r²SCAN+U run on Pb2FeSbO6 (Amm2) finished: theoretical VBM–CBM gap = 0.30 eV
HSE06 hybrid DFT run on tetragonal KHF2 finished: theoretical VBM–CBM gap = 9.40 eV
HSE06 hybrid DFT run on Na2PdS6 (I4/m) finished: theoretical VBM–CBM gap = 1.80 eV
r²SCAN+U run on YNbO4 (Cmcm) finished: theoretical VBM–CBM gap = 4.76 eV; vs measured: YNbO4 (C2/c): optical gap = 4.4 eV (at an unstated temperature, from Tauc plots of transmittance, on a single crystal)